Computed values

r2SCAN predicts that VCoSi (Pnma) has a volume of 11.8 Å³/atom. As measured, it has a volume of 12.23 Å³/atom (293 K, diffraction). MACE-MPA-0 (machine-learned potential) predicts that Zr2FeRh (Fm-3m) has a volume of 17.3 Å³/atom. PET-OMat-S (machine-learned potential) predicts that MgLa₃N (Pmmm) (ε_biax = -3% in the (010) plane) has a volume of 26.7 Å³/atom. r²SCAN+rVV10 gives Be₂Mg₃Se₂Te₃ (R3m) (ε_biax = +2% in the (0001) plane) a volume of 26.9 Å³/atom. r2SCAN gives TiAgZn₂ (Fm3̄m) a volume of 15.2 Å³/atom. r2SCAN gives MnCoZn₂ (P4/mmm) a volume of 12.8 Å³/atom. r2SCAN gives NaCrSe₂ (R3̄m) a volume of 20.7 Å³/atom. In the lab, it shows a volume of 20.34 Å³/atom (4 K, diffraction). PBEsol predicts that AuIn₂SnBi (P3m1) (ε_biax = -1.5% in the (0001) plane) has a volume of 26.5 Å³/atom.